We ran HSE06 hybrid DFT on Dy2O3 (R-3m) (remark: 4f levels left out) and found that its theoretical minimum direct band gap is 4.60 eV. When Dy2O3 (Ia-3) is measured, the band gap is 5.0 eV.

We ran HSE06 hybrid DFT on Li3Tc2O8F (Pnma) and found that its theoretical minimum direct band gap is 4.62 eV.

We ran HSE06 hybrid DFT on Be9C3N2 (P2/m) and found that its theoretical minimum direct band gap is 2.16 eV.

When CdSe3I2 (P-3) is calculated with HSE06 hybrid DFT, the theoretical minimum direct band gap is 2.37 eV.

When CaCN2 (R-3m) is calculated with HSE06 hybrid DFT, the theoretical minimum direct band gap is 5.59 eV, the theoretical density is 2.28 g cm⁻³ and the decomposition energy (negative if stable) is -430 meV atom⁻¹. When CaCN2 (R-3m) is measured, the density is 2.29 g/cm³ (hexagonal, 298 K).

When Li3La3W2O12 (Ia-3d) is calculated with HSE06 hybrid DFT, the theoretical minimum direct band gap is 4.70 eV.

We ran HSE06 hybrid DFT on Na2CaCu2Ge2Se6 (C2) and found that its theoretical minimum direct band gap is 2.41 eV and its theoretical energy gap including spin-orbit interaction is 2.34 eV.

We ran HSE06 hybrid DFT on Mg2CdS3 (Fdd2) and found that its theoretical minimum direct band gap is 3.57 eV and its theoretical energy gap including spin-orbit interaction is 3.55 eV.

When Rb2Li2BaNiAs2S2 (Pmma) is calculated with r2SCANh, the theoretical minimum direct band gap is 1.31 eV, the theoretical energy gap including spin-orbit interaction is 1.24 eV, the theoretical density is 4.05 g cm⁻³ and the decomposition energy (negative if stable) is 52 meV atom⁻¹.

When SnSb2Te4 (R-3m) is calculated with HSE06 hybrid DFT, the theoretical minimum direct band gap is 0.31 eV.

We ran HSE06 hybrid DFT on LaBiMgTiO6 (R3) and found that its theoretical minimum direct band gap is 4.65 eV and its theoretical energy gap including spin-orbit interaction is 4.01 eV.

When alpha-cristobalite GeO2 (P41212) is calculated with HSE06 hybrid DFT, the theoretical minimum direct band gap is 5.45 eV. As measured, GeO2 (rutile, P42/mnm) has a band gap of 4.6 eV.

When Sr3Sn2Se5 (C2/m) is calculated with HSE06 hybrid DFT, the theoretical minimum direct band gap is 2.14 eV and the theoretical energy gap including spin-orbit interaction is 2.00 eV.

When Sc4C3 (I-43d) is calculated with HSE06 hybrid DFT, the theoretical minimum direct band gap is 0.97 eV.

We ran r2SCAN meta-GGA on La4ZnO4TeSe2 (I-4m2) and found that its theoretical minimum direct band gap is 2.12 eV.

We ran r2SCAN+rVV10 on Cs2Sb3As3Te (P21/c) and found that its theoretical minimum direct band gap is 1.44 eV.

We ran HSE06 hybrid DFT on Mg4Sc3Sb2N9 (C2/m) and found that its theoretical minimum direct band gap is 2.55 eV and its theoretical energy gap including spin-orbit interaction is 2.55 eV.

When CaMg3O4 (R-3m) is calculated with HSE06 hybrid DFT, the theoretical minimum direct band gap is 6.08 eV.

We ran HSE06 hybrid DFT on rhombohedral K2Sn2O3 (R-3m) and found that its theoretical minimum direct band gap is 1.64 eV and its theoretical energy gap including spin-orbit interaction is 1.54 eV.

We ran HSE06 hybrid DFT on Ag2MoO4 (Fd-3m) and found that its theoretical minimum direct band gap is 3.59 eV and its theoretical energy gap including spin-orbit interaction is 3.51 eV. In experiments on it, the optical gap is 3.38 eV (the highest of five samples, the lowest being 3.30 eV, at an unstated temperature, by diffuse reflectance, on a powder).

We ran HSE06 hybrid DFT on LiInF4 (Pbcn) and found that its theoretical minimum direct band gap is 6.66 eV.

When Ag3VSe4 (P-43m) is calculated with r2SCAN+rVV10, the theoretical minimum direct band gap is 0.98 eV.

When In3GaO6 (Ia-3) is calculated with HSE06 hybrid DFT, the theoretical minimum direct band gap is 2.87 eV, the theoretical density is 6.94 g cm⁻³ and the decomposition energy (negative if stable) is 45 meV atom⁻¹.

When Ba2Sb7I (P213) is calculated with HSE06 hybrid DFT, the theoretical minimum direct band gap is 1.61 eV.

We ran r2SCAN meta-GGA on NaSrTaSiO6 (F-43m) and found that its theoretical minimum direct band gap is 3.81 eV.

We ran HSE06 hybrid DFT on Sr3Sc2O5F2 (I4/mmm) and found that its theoretical minimum direct band gap is 5.52 eV, its theoretical energy gap including spin-orbit interaction is 5.29 eV, its theoretical density is 4.46 g cm⁻³ and its decomposition energy (negative if stable) is 33 meV atom⁻¹.

We ran HSE06 hybrid DFT on Cs2PdSi5Se4S8 (I4/mcm) and found that its theoretical minimum direct band gap is 3.10 eV.

We ran HSE06 hybrid DFT on Gd2S3-type Y2O3 (Pnma) and found that its theoretical minimum direct band gap is 4.28 eV. In the lab, Y2O3 (Ia-3) shows a band gap of 5.6 eV (approximate value).

When Sn2Nb2O7 (C2/c) is calculated with HSE06 hybrid DFT, the theoretical minimum direct band gap is 3.22 eV and the theoretical density is 5.27 g cm⁻³.

When MgThN2 (R-3m) is calculated with HSE06 hybrid DFT, the theoretical minimum direct band gap is 3.19 eV and the theoretical energy gap including spin-orbit interaction is 2.29 eV.

We ran HSE06 hybrid DFT on BeSi2CN2 (Cmc2_1) and found that its theoretical minimum direct band gap is 3.99 eV, its theoretical density is 3.26 g cm⁻³ and its decomposition energy (negative if stable) is 48 meV atom⁻¹.

When CaMgAsI (P-3m1) is calculated with HSE06 hybrid DFT, the theoretical minimum direct band gap is 3.23 eV.